{"formula": "Bi4GeSe7", "sg": "P-3m1", "xc": "r²SCAN+D4", "net magnetic moment μ [μB/atom]": 0.0}
{"formula": "Y3MgZn4", "sg": "P4/mmm", "xc": "r²SCAN+rVV10", "modulus of rigidity (G) [GPa]": 37, "Young's modulus [GPa]": 93}
{"formula": "TiRh8", "sg": "I4/mmm", "case": "(301) surface", "xc": "r²SCAN", "adsorption energy of intact CH₄ (r²SCAN) [eV]": -0.13}
{"formula": "Cd2TeSe", "sg": "P-4m2", "xc": "r²SCAN+rVV10", "Eb (hydrogenic donor) [meV]": 11.5, "hydrogenic donor radius [angstrom]": 60.0, "ε_static (point-charge screening)": 10.4}
{"formula": "AgMgGaTe₃", "sg": "No. 8", "xc": "HSE06+D3", "calculated lowest direct bandgap [eV]": 1.18, "calculated band gap including spin-orbit coupling [eV]": 1.06, "volumetric mass density [g cm⁻³]": 5.36, "energy relative to the most stable decomposition products [meV atom⁻¹]": 53}
{"formula": "Cu₃TaS₄ (copper tantalum sulfide)", "sg": "No. 121", "xc": "r²SCAN", "atomic volume [Å³ per atom]": 19}
{"formula": "Ba₄Zr₃O₁₀", "sg": "No. 139", "xc": "an estimate of Ce³⁺'s light (PBEsol ΔSCF and a learned potential's force constants, scaled to measurement)", "estimated Ce³⁺ 5d→4f emission energy [eV]": 3.37}
{"formula": "Al₈Sn", "sg": "No. 139", "xc": "r²SCAN", "modulus of rigidity (G) [GPa]": 24, "Young's modulus [GPa]": 66}
{"formula": "Bi₁₁GaF₃₆", "sg": "No. 5", "case": "NSP calculation", "xc": "r²SCAN0", "calculated band gap Eg [eV]": 7.4}
{"formula": "Na₂Zn₂O₃", "sg": "No. 96", "xc": "derived from HSE06, and from the study of self-trapping (r²SCAN, with the carrier's self-interaction removed), with any spin-orbit correction", "calculated separation of the self-trapped hole level from the CBM (any SOC correction included in the gap) [eV]": 2.31}
{"formula": "InAlO₃(101̄0) surface", "sg": "No. 194", "xc": "band alignment (HSE06, as a correction to r²SCAN+rVV10)", "HSE06 limiting barrier height for carriers from CdTe [eV]": 1.22, "HSE06 valence band offset (hole barrier) from CdTe at the most stable surface [eV]": 1.22, "E_CBM − E_CBM(CdTe) for the most stable facet in HSE06 [eV]": 1.32}
{"formula": "Mo₂P₃", "sg": "No. 12", "xc": "r²SCAN", "calculated band gap Eg [eV]": 0.0}
{"formula": "Pb₂SiSe₄", "sg": "No. 14", "xc": "HSE06", "calculated lowest direct bandgap [eV]": 2.19, "calculated band gap including spin-orbit coupling [eV]": 1.92}
{"formula": "CrZr₃(P₂O₇)₄", "sg": "No. 1", "xc": "r²SCAN", "remark": "the magnetic order is undecided", "net magnetic moment μ [μB/atom]": 0.1}
{"formula": "Li₃CuAg₄(1 0 1) surface", "sg": "No. 139", "xc": "r²SCAN", "E_vac − EF [eV]": 3.3}
{"formula": "Fe3Co", "sg": "P4/mmm", "case": "dilute Zn solute", "xc": "r²SCAN", "dissolution energy of zinc [eV]": 0.22, "solution energy of Zn referenced to its chemical potential at saturation [eV]": 0.25, "ΔV per Zn atom [Å^3]": 2.6}